TM run on trigonal Ta1 V2 (space group #164) finished: electronic density of states near the Fermi level (within about 0.2 eV) = 1.617 states/eV per atom, average electron speed at the Fermi level = 2.886 10⁵ m/s
r2SCAN meta-GGA run on cubic Co2 Ge1 Ti1 (space group #225), constrained to the TiCo₂Si lattice finished: net magnetization = 0.5 μB/atom [lab value: unstrained Co2 Ge1 Ti1 (L2_1, Fm-3m): saturation moment per atom 0.485 μB]
r²SCAN+rVV10 run on tetragonal Cu2 Ge1 Ni1 S4 (space group #82) finished: atomic volume = 17 Å³/atom
r2SCAN meta-GGA run on tetragonal C1 Cu1 La2 Pt1 (space group #123), constrained to the La₂CoCuC lattice finished: electronic density of states near the Fermi level (within about 0.2 eV) = 0.678 states/eV per atom, intraband plasma frequency ωp (isotropic average) = 4.594 eV, Drude ħω_p (ab-plane component) = 3.973 eV, Drude plasma energy ħω_p along the c axis = 5.635 eV, mean ρ0 × λ over crystal directions = 12.13 10⁻¹⁶ Ω m², bulk resistivity × MFP, basal plane = 15.78 10⁻¹⁶ Ω m²
TM run on orthorhombic Mo1 P1 (space group #63) finished: formation enthalpy = -0.5 eV/atom
MACE-MPA-0 (machine-learned potential) run on h-BN-type MgO, (112̄0)-plane biaxial strain: +1.5% finished: atomic volume = 11 Å³/atom [lab value: unstrained MgO (Fm-3m): volume 9.34 Å³/atom (296 K, diffraction)]
optB86b-vdW run on Cd4ZnS4Se (space group R3m) finished: computed minimum vertical band gap = 0.991 eV
DFT (PBEsol) run on orthorhombic Ta1 W3 (space group #71) finished: bulk modulus B0 = 294 GPa
r2SCAN meta-GGA run on ZrNi5 (space group Cmmm), +0.8% uniaxial strain along [010] finished: electronic density of states near the Fermi level (within about 0.2 eV) = 0.997 states/eV per atom, total energy per atom referenced to zero strain = 0.382 meV atom⁻¹, stress along the uniaxial loading direction (positive for tension) = 0.990 GPa
HSE06 hybrid DFT run on tetragonal Ba2 Br1 In1 O3 (space group #129) finished: computed Eg = 3.3 eV
rVV10 run on trigonal Hf2 S2 Se4 Zr1 (space group #156) (remark: without LO-TO splitting) finished: highest Γ-point phonon frequency = 305 cm^-1
DFT-LDA run on tetragonal Al4 Ni1 Pt1 (space group #123) finished: electronic density of states near the Fermi level (within about 0.4 eV) = 0.405 states/eV per atom, enthalpy of mixing ΔH_mix from the Fm3̄m end members PtAl₂ and NiAl₂ = 7.191 meV atom⁻¹
HSE06 hybrid DFT run on orthorhombic Ba4 Pd4 Se1 Te3 (space group #44), (010)-plane biaxial strain: +1% finished: atomic volume = 29 Å³/atom
r2SCAN meta-GGA run on LaYCo (space group Immm), at 6 GPa finished: computed Eg = 0.0 eV
DFT-LDA run on hexagonal Cd1 Se1 Sn1 Te1 (space group #186) finished: atomic volume = 30 Å³/atom
AM05 run on tetragonal Cu3 Te2 (space group #99) finished: atomic volume = 19 Å³/atom
DFT (PBEsol) run on tetragonal Al2 Fe3 In1 (space group #123) finished: net magnetization = 0.7 μB/atom
r2SCAN meta-GGA run on cubic Ni2 Sc1 Zr1 (space group #225) (remark: without LO-TO splitting) finished: highest Γ-point phonon frequency = 242 cm^-1
MACE-MPA-0 (machine-learned potential) run on Sr2PdCuP2 (space group P-6m2) (remark: without LO-TO splitting) finished: highest Γ-point phonon frequency = 254 cm^-1
HSE06+D3(BJ) run on Bi4SSe3Te2 (space group R3m) finished: formation enthalpy = -0.4 eV/atom
r²SCAN+rVV10 run on trigonal Se2 Te2 Ti1 Zr1 (space group #156) finished: atomic volume = 27 Å³/atom
DFT (PBEsol) run on orthorhombic Au4 Ba1 Pt1 (space group #65) finished: atomic volume = 21 Å³/atom
r²SCAN+SOC run on tetragonal In2 Ru3 Ta1 (space group #123) finished: electronic density of states near the Fermi level (within about 0.2 eV) = 0.404 states/eV per atom
HSE06+BSE run on monoclinic As2 Na1 O7 Y1 (space group #5) finished: binding energy Eb of the lowest-energy direct exciton = 1.190 eV, lowest optically allowed excitonic transition energy = 4.711 eV, refractive index n at 589 nm with electron-hole interaction = 1.806
r2SCAN meta-GGA run on NiAs-type PtSn (space group #194) finished: room-temperature resistivity = 8 μΩ-cm
HSE06 hybrid DFT run on tetragonal S1 Se1 Zn2 (space group #141), pressure: 2 GPa finished: lowest zone-center optical phonon frequency (negative if imaginary) = -46.12 cm^-1
SevenNet-l3i5 (machine-learned potential) run on Heusler ScPd2Sn (space group Fm-3m) finished: formation enthalpy = -0.9 eV/atom
DFT (PBEsol) run on hexagonal Cs1 La2 O4 Rb1 (space group #187) finished: harmonic mean of the directional hole effective masses = 1.531 m_e, arithmetic mean of the Voigt and Reuss shear moduli = 31.92 GPa, Young's modulus (Voigt–Reuss–Hill average) = 83.34 GPa, C11 = 154.6 GPa, C12 = 59.12 GPa
TASK run on cubic Ba2 O6 Ta1 Tl1 (space group #225), ε_[001] = +1.6%, uniaxial finished: computed minimum vertical band gap = 3.417 eV
PET-MAD-S 1.6 (machine-learned potential) run on trigonal Al5 As1 In1 Sb5 (space group #156) finished: lowest zone-center optical phonon frequency (negative if imaginary) = 29.57 cm^-1
DFT (PBEsol) run on rhombohedral La1 Lu1 Sb1 Te1 (space group #160) finished: atomic volume = 30 Å³/atom
PET-OMat-S (machine-learned potential) run on rhombohedral Pb2 Pd1 Pt2 (space group #166) (remark: without LO-TO splitting) finished: highest Γ-point phonon frequency = 142 cm^-1